First-principles data

With DFT-HSE06, we obtain for Rb5BiO5 [P1] a calculated energy gap of 2.7 eV.

Calculations on KLuS<sub>2</sub> [P6<sub>3</sub>/mmc] with DFT-r2SCAN yield a calculated energy gap of 2.7 eV. When KLuS2 (R-3m) is measured, the optical gap is 4.03 eV (at room temperature, by photoluminescence excitation, on Eu-doped single-crystalline platelets).

With DFT-PBE, we obtain for BaLu2F8 [I-4m2] a calculated energy gap of 5.4 eV.

Calculations on Hf<sub>2</sub>Fe<sub>3</sub>Co<sub>3</sub>B<sub>4</sub> [P6/mmm] (treated as non-magnetic) with DFT-r2SCAN yield a calculated energy gap of 0.0 eV.

Calculations on NaBeN [R-3m] with DFT-HSE06 yield a calculated energy gap of 0.0 eV.

Calculations on Cs<sub>2</sub>Te [Fm-3m] with DFT-HSE06 yield a calculated energy gap of 2.6 eV. Experiment gives Cs2Te (Pnma) a band gap of 3.2 eV (p-type).

Calculations on Li<sub>3</sub>TaO<sub>4</sub> [I-43m] with DFT-HSE06 yield a calculated energy gap of 6.1 eV. Experiment gives Li3TaO4 (alloy, Fm-3m) a band gap of 4.65 eV.

Calculations on Rb<sub>2</sub>AuInI<sub>6</sub> [C2/m] with an optimally tuned hybrid with spin-orbit coupling yield a calculated energy gap of 2.2 eV.

Calculations on BaAlBO4 [P63] with G0W0 with spin-orbit coupling yield a calculated energy gap of 7.3 eV.

Calculations on Li<sub>2</sub>MnFe<sub>2</sub>O<sub>5</sub> [P1] with DFT-r2SCAN yield a calculated energy gap of 1.5 eV.

Calculations on LiBF<sub>4</sub> [Cmcm] with DFT-HSE06 yield a calculated energy gap of 11.5 eV.

With DFT-HSE06, we obtain for LiSbSe<sub>2</sub> [P-3m1] a calculated energy gap of 1.0 eV.